DFT results

Pt$_2$In (P$\bar{1}$, triclinic) | DFT-HSE06 | volume: 16.7 A^3/atom
ordered In$_{0.125}$Ga$_{0.375}$Al$_{0.5}$N (P3m1, trigonal) | PET-MAD-S 1.6 (machine-learned potential) | volume: 11.4 A^3/atom
KZnAs (P$\bar{6}$m2, hexagonal) | DFT-r2SCAN | volume: 26.4 A^3/atom [observed: KZnAs (P63/mmc): volume 26.43 Å³/atom (diffraction)]
MgO | DFT (LDA) | volume: 9.0 A^3/atom [observed: volume 9.34 Å³/atom (diffraction)]
ordered Mg$_{0.6}$Zn$_{0.3}$Cd$_{0.1}$ (Cm, monoclinic) | PET-MAD-S 1.6 (machine-learned potential) | formation energy: -0.06 eV atom⁻¹
Ti3Pd2Zn (P4mm) | r2SCAN+D3(BJ) | formation energy: -0.48 eV atom⁻¹
rhombohedral Bi$_2$Te$_3$ (R$\bar{3}$m, rhombohedral), -3.6% strain applied along the [1$\bar{1}$00] axis | GFN1-xTB (tight binding) (remark: without LO-TO splitting) | ω$_{max}$(Γ): 179 cm⁻¹ [observed: unstrained Bi2Te3 (rhombohedral, R-3m): highest zone-centre phonon 133 cm⁻¹ (300 K, Raman)]
GaAl$_5$N$_5$P (P3m1, trigonal), +3% biaxial strain parallel to (0001) | DFT-r2SCAN | calculated energy gap: 0.00 eV
GaTaO$_4$ (Cmmm, orthorhombic), +3% [010] uniaxial strain, lateral dimensions fixed | DFT-PBEsol | calculated energy gap: 2.12 eV [observed: unstrained GaTaO4 (P2/c): band gap 4.61 eV (powder, diffuse reflectance)]
AsSb$_3$Se$_4$Te$_2$ (R3m, rhombohedral) | r2SCAN+rVV10 | hole conductivity effective mass (directional harmonic mean): 0.258 m_0
GaTeCl (P2$_1$/m, monoclinic) | r2SCAN+D3(BJ) | volume: 30.0 A^3/atom [observed: GaTeCl (Pnnm): volume 28.80 Å³/atom (diffraction)]
BaMgTe$_2$ (R3m, rhombohedral) | MACE-MPA-0 (machine-learned potential) (remark: without LO-TO splitting) | ω$_{max}$(Γ): 213 cm⁻¹